Calculated properties

Formula & Symmetry & System & Functional & Remark & Result & expt. \\
\hline
FeNi2Se4 & No. 12 & spins up-up-down & hybrid DFT (HSE06) & - & highest spin moment of any atom 2.856 μB & - \\
Na3FeO4 & I4/mmm & - & PBEsol+SOC & not the ground state & highest spin moment of any atom 2.866 μB; largest magnitude of the atomic orbital moment μL 0.003 μB & - \\
Cs2NpI6 & No. 225 & - & DFT (r2SCAN) & - & highest spin moment of any atom 3.264 μB & - \\
TiFe2In & No. 123 & - & hybrid DFT (HSE06) & doubtful & highest spin moment of any atom 2.492 μB & - \\
LuVPO & No. 51 & - & DFT (PBEsol) & - & highest spin moment of any atom 1.651 μB & - \\
Mn2PbAl & No. 123 & - & DFT (r2SCAN) & doubtful: the cells may differ in a second way, such as a distortion that only some of them made, so their differences needn't come from the stated change & highest spin moment of any atom 3.855 μB & - \\
KFeO6Br & No. 149 & at 5 GPa & hybrid DFT (HSE06) & - & highest spin moment of any atom 1.894 μB & - \\
Cr2OSBr2 & No. 59 & - & rVV10 & - & highest spin moment of any atom 2.692 μB & - \\
Mn3FePb2F12 & No. 5 & - & hybrid DFT (HSE06) & - & highest spin moment of any atom 4.467 μB & - \\
MnRe2O8 & P-3m1 & +1% biaxial strain in the (0001) plane & rVV10 & not the ground state & highest spin moment of any atom 4.168 μB; strain energy 0.566 meV atom⁻¹; mean in-plane stress (negative in compression) 0.557 GPa & - \\
MnHg3Se4 & No. 215 & spins alternating (110) planes & DFT (r2SCAN) & - & highest spin moment of any atom 4.349 μB; E − EFM (FM-initialized reference) -6.27 meV per Mn atom & - \\
Ba2IrO4 & No. 123 & - & vdW-DF-cx & - & highest spin moment of any atom 1.491 μB & Ba2IrO4 (I4/mmm): ordered moment = 0.34 μB (for Ir, muon spin rotation) \\
KNiGaF6 & No. 149 & spins up-up-down & DFT (LDA) & - & highest spin moment of any atom 1.623 μB; relative energy E_rel (ferromagnetic start = 0) -0.761 meV per Ni atom & - \\
Co4NiVS8 & R3m & +1% biaxial strain in the (0001) plane & DFT (r2SCAN) & - & highest spin moment of any atom 2.160 μB; strain energy 2.194 meV atom⁻¹; mean in-plane stress (negative in compression) 2.381 GPa & - \\
BaMgMnO4 & No. 107 & - & hybrid DFT (HSE06) & - & highest spin moment of any atom 2.876 μB & - \\
EuNiSn3 & No. 107 & - & DFT (PBEsol) & - & highest spin moment of any atom 6.565 μB & - \\
YUO4 & No. 123 & +0.8% biaxial strain in the (001) plane & DFT (PBEsol) & - & highest spin moment of any atom 1.074 μB; strain energy 2.224 meV atom⁻¹; mean in-plane stress (negative in compression) 3.814 GPa & - \\
TaNbVO6 & No. 8 & spins up-up-down & WC & - & highest spin moment of any atom 1.966 μB; E − E(FM start) 5.697 meV per V atom & - \\
α-O & No. 12 & -3% biaxial strain in the (100) plane & rVV10 & - & highest spin moment of any atom 0.645 μB; strain energy 0.881 meV atom⁻¹; mean in-plane stress (negative in compression) -0.294 GPa & - \\
H4CoNBr3 & No. 173 & - & hybrid DFT (HSE06) & - & highest spin moment of any atom 2.651 μB & - \\
Ti3GaVSe8 & No. 160 & - & hybrid DFT (HSE06) & - & highest spin moment of any atom 2.171 μB & - \\
GdBi2O4Cl & No. 123 & -3% biaxial strain in the (001) plane, other dimensions held & LDA (VWN) & - & highest spin moment of any atom 6.893 μB & - \\
MoBr4 & No. 12 & +1.6% uniaxial strain along [001] & optPBE-vdW & - & highest spin moment of any atom 0.754 μB & - \\
CrB-type MnB & - & - & DFT (LDA) & doubtful: the pseudopotential, basis or grid may have caused an error & highest spin moment of any atom 1.877 μB & - \\
Ca2MnCrF10 & No. 2 & at 6 GPa & hybrid DFT (HSE06) & - & highest spin moment of any atom 3.741 μB & - \\
Li3GdSb2 & No. 164 & on the lattice of Li3AcSb2 & DFT (r2SCAN) & - & highest spin moment of any atom 6.801 μB & - \\
HfZrMoTiO8 & No. 16 & +1.6% uniaxial strain along [010] & vdW-DF-cx & - & highest spin moment of any atom 1.472 μB & - \\
MnHfF6 & No. 225 & spins tetrahedral & LDA+U & - & highest spin moment of any atom 4.678 μB; relative total energy (ferromagnetic start = 0) -1.245 meV per Mn atom & - \\
C4H12Br4FeP & No. 216 & - & DFT (LDA) & - & highest spin moment of any atom 3.622 μB & - \\
NpCl3 & No. 176 & - & HSE06+SOC & - & highest spin moment of any atom 3.620 μB; largest magnitude of the atomic orbital moment μL 5.530 μB & - \\
CsOsF6 & No. 166 & +1% uniaxial strain along [1-100], other dimensions held & TPSS & - & highest spin moment of any atom 1.409 μB & - \\
Na3Mn2AsO6 & No. 12 & - & DFT (r2SCAN) & - & highest spin moment of any atom 4.472 μB & - \\